1. KYHfTiO6 (F-43m): MACE-MPA-0 (machine-learned potential) formation energy from the elements -3.12 eV/atom
2. RaCrS2 (P4/nmm), +3% biaxial strain in the (001) plane: PBEsol magnetization M 1.00 μB per atom
3. GdRu2Si2 (I4/mmm): PBEsol density of states within about 0.2 eV of the Fermi energy 0.541 states/eV per atom, spin polarization near EF -10.84 %, largest single-site spin moment (m_max) 6.813 Bohr magnetons [measured: ordered moment = 6.98 μB (for Gd, at 5 K, by neutron diffraction, on a powder)]
4. CdAsP (C2): PET-OMAD-S (machine-learned potential) volume per atom 20.5 Å³/atom
5. Hf5Pt4Au (P4/mmm): HSE06 formation energy from the elements -0.93 eV/atom
6. L12 CrPd3 (Pm-3m), +1.6% (001) biaxial strain: PBEsol volume per atom 14.4 Å³/atom
7. YPd2Zn3 (P6/mmm): OFR2 (remark: doubtful: it includes the strain energy of another functional's geometry) formation energy from the elements -0.64 eV/atom
8. LaRuSi2 (Cmcm): r²SCAN density of states within about 0.2 eV of the Fermi energy 0.679 states/eV per atom
9. tellurium(VI) oxide (P-42_1c): r2SCAN+D3(BJ) volumetric mass density 6.104 g cm⁻³, average nearest-neighbor distance 1.868 Å, unit-cell parameter a 8.916 Å, cell parameter along the c axis 4.807 Å, mean distance between the tellurium site and the 2 closest atoms 1.854 Å [measured: TeO3 (α): density = 5.08 g/cm³]
10. BiS (C2/m), at 3 GPa: BEEF-vdW volume per atom 24.8 Å³/atom
11. In2Ga2STe5 (Cm), +1.5% biaxial strain in the (100) plane: HSE06 calculated energy band gap 0.70 eV
12. Sr3MnBi2O9 (P-3m1): HSE06 magnetization M 0.22 μB per atom
13. C7H3IN4 (P21), at 3 GPa: HISS calculated energy band gap 3.37 eV
14. zinc diiodide (R-3m): optB88-vdW calculated energy band gap 1.84 eV [measured: ZnI2 (I41/acd): band gap = 4.75 eV]
15. Ge3Si2C (P3m1), -3% [0001] uniaxial strain: r²SCAN density of states within about 0.4 eV of the Fermi energy 0.099 states/eV per atom, strain energy per atom 12.82 meV atom⁻¹, longitudinal stress in uniaxial tension (+) or compression (−) -7.607 GPa
16. La2NiFeSi4 (Amm2): r²SCAN formation energy from the elements -0.69 eV/atom
17. Sr2OSe (P4/nmm): HSE06 calculated energy band gap 3.47 eV
18. Y3Te2Se2 (C2/m): PBEsol lowest zone-centre optic mode frequency (negative when imaginary) 64.98 cm⁻¹
19. Ca2Ir3As4 (P4mm), +1.5% [001] uniaxial strain: HSE06 calculated energy band gap 0.00 eV
20. Be2Hf (P6/mmm): GW (G0W0 from PBEsol) density of states within about 0.2 eV of the Fermi energy 0.513 states/eV per atom, mean carrier speed at the Fermi energy 5.352 10⁵ m/s
21. VSi (Fm-3m): WC density of states within about 0.2 eV of the Fermi energy 0.996 states/eV per atom, mean carrier speed at the Fermi energy 3.567 10⁵ m/s
22. CaPdGe (P2_1/c), keeping the CaPdSi lattice: PBEsol average nearest-neighbor distance 2.588 Å, mean distance between the germanium site and the 4 closest atoms 2.506 Å
23. Sc6WO12 (R-3), (0001)-plane biaxial strain: +2.4%, cell clamped out of plane: PET-OMAD-S+D3(BJ) (machine-learned potential) strain energy per atom 15.08 meV atom⁻¹, mean in-plane normal stress in the tension-positive convention 8.585 GPa
24. 4H-germanium (P6_3/mmc), applied [0001]–[11-20] shear of +3%: optB88-vdW (remark: doubtful: differences from other cells or methods may come from unequal k-meshes, smearings or other settings) lowest zone-centre optic mode frequency (negative when imaginary) 45.64 cm⁻¹